Simulation summary

| formula | symmetry | case | experiment | functional | remark | result |
|---|---|---|---|---|---|---|
| wurtzite InSb | - | [1-100] axis strained uniaxially by +2.4% | unstrained InSb (F-43m): volume 33.98 Å³/atom (diffraction) | PBE+D3 | - | mean atomic volume 36 Å³/atom |
| GaAuCl4 | C2/m, monoclinic | at the lattice parameters of AuAlCl4 | - | PBE+D3(BJ) | - | mean nearest-neighbour distance 2.433 Å; mean Ga-site bond distance (CN = 6) 2.395 Å |
| SnNiCoSi | P4mm, tetragonal | at the lattice parameters of CoNiGeSi | - | LAK | - | mean carrier speed at the Fermi energy 4.010 10⁵ m/s |
| TiS2 | Fm-3m, cubic | - | TiS2 (hexagonal, P-3m1): density 3.22 g/cm³ | DFT (PBEsol) | - | crystallographic density Dx 3.598 g/cm^3; mean nearest-neighbour distance 2.560 Å; lattice constant a 5.913 Å; mean Ti-site bond distance (CN = 8) 2.560 Å |
| PtSnTe4 | P2/m, monoclinic | [010] axis strained uniaxially by -1.2% | - | DFT (PBEsol) | - | mean atomic volume 27 Å³/atom |
| rhombohedral Sb | - | - | - | DFT-LDA | - | density of states N(E) averaged over approximately EF ± 0.4 eV 0.162 states/eV per atom |
| Mg4HfSnO8 | P2/m | - | - | r2SCAN meta-GGA | - | conduction-band effective mass 0.43 m0 |
| Y2CoAl8 | P4/mmm | at 10 GPa | - | DFT (PBE) | - | mean atomic volume 16 Å³/atom |
| Pb2HfSnO6 | Pmm2 | -0.8% uniaxial strain along [100] | - | HSE06@PBE | - | calculated minimum vertical band gap 3.767 eV |
| Pd5CoFe2 | P4/mmm, tetragonal | +1.5% equibiaxial strain in (100), other strain components zero | - | PET-OMat-S (machine-learned potential) | - | strain-induced change in total energy 6.938 meV per atom; direction-averaged in-plane stress σip (positive for tension) 5.006 GPa |
| Ni4GeSi3 | Pm, monoclinic | under biaxial strain of +1.6% in the (001) plane | - | DFT (PBE) | - | longest Si bond length in the first coordination shell 2.791 Å; ε⊥ (normal to the (001) plane) -1.690 % |
| Cr2Ba3Si4O14 | C2, monoclinic | - | - | PBE+U | - | lattice constant a 14.77 Å; b 7.982 Å; unit-cell parameter c 5.340 Å; angle β between the conventional lattice vectors a and c 91.50 deg |
| BiAsSeTe2 | R3m, rhombohedral | - | - | PET-OMat-S+D3(BJ) (machine-learned potential) | - | bulk modulus B 38 GPa |
| Hg4S2SeTe | P3m1, trigonal | P3m1 ordering, 20% unlike pairs | - | DFT (PBE) | doubtful: it includes the strain energy of another functional's geometry | energy relative to the P3m1 ordering with 40% unlike pairs -0.887 meV per atom |
| CoCu3Al3 | Imm2 | +2.25% biaxial strain in the (100) plane | - | DFT (PBEsol) | - | mean atomic volume 13 Å³/atom |
| ThIrIn | P-62m | - | - | MACE-MPA-0 (machine-learned potential) | without LO-TO splitting | ω_max(Γ) 170 cm-1 |